Calculated properties

formula  space group  case  theory  remark  volume [Å³/atom]  expt.
Mo₃Al  Immm, #71  -  EAM (force field)  -  16.1  -
TiMo2ReSe8  P-6m2  -  rev-vdW-DF2  -  20.8  -
Mn₂SSe  R3̄m, #166  +2.4% biaxial strain in the (11-20) plane  PBEsol  not the ground state  16.8  -
beta-bismuth monoiodide  -  -  LDA  -  38.2  volume = 39.78 Å³/atom (diffraction)
GaGe₂SbS₅  P3m1, #156  -  rev-vdW-DF2  -  20.7  -
Nb3TiO8  C2/m  -3% biaxial strain in the (001) plane  MACE-MPA-0 (machine-learned potential)  -  11.6  -
Sr2MgWO6  I4/m  -  PBE  -  12.7  -
AuTlAsCl  P3m1, #156  at 2 GPa  rev-vdW-DF2  -  28.7  -
W₃MoSe₈  Pmm2, #25  +3% biaxial strain in the (010) plane  PET-OMAD-S+D3(BJ) (machine-learned potential)  -  19.6  -
GaB₃N₂P₂  P3m1, #156  -  PBE+D3(BJ)  -  11.4  -
LiPdGa₂  Fm3̄m, #225  +0.8% biaxial strain in the (001) plane  PET-MAD-S 1.6 (machine-learned potential)  -  14.3  unstrained LiPdGa2 (Fm-3m): volume = 13.87 Å³/atom (diffraction)
HfZr5N6  P2/m  +2.4% biaxial strain in the (001) plane  PBEsol  -  12.1  -
Ba₂Hf₂As₃Br₃  P6̄m2, #187  -  PBE  -  29.6  -
W₂SeTe₃  P3m1, #156  -  PBE+D3(BJ)  -  23.1  -
BaSrHf2O6  P4/mmm  -  CHGNet 0.3.0+D3(BJ) (machine-learned potential)  -  14.3  -
yttrium fluoride  P3̄m1, #164  at 12 GPa  PET-OMat-S+D3(BJ) (machine-learned potential)  -  13.1  YF3 (Pnma) at ambient pressure: volume = 11.96 Å³/atom (diffraction)
BiSb3Se3Te3  R3m  -  PBE+D3(BJ)  -  29.2  -
Sb₄AlP₂As₃  I4̄m2, #119  -  PET-OMat-S (machine-learned potential)  -  29.3  -
ZnGaAlO4  Imma  +1% biaxial strain in the (001) plane  PET-OMAD-S (machine-learned potential)  -  10.0  -
LuTaSe₄  P4̄m2, #115  -  PBEsol  -  23.1  -
Hf₃Cu₄Ge₂  P6̄2m, #189  +1.2% uniaxial strain along [11-20]  PET-OMat-S (machine-learned potential)  -  15.7  -
γ-titanium aluminide  P4/mmm, #123  -  SCAN  -  16.0  -
Sc₃TaO₇  C222₁, #20  +0.8% biaxial strain in the (010) plane  PBEsol  -  11.7  -
PbHgSeTe  Pmm2, #25  -  PET-OMat-S (machine-learned potential)  -  38.9  -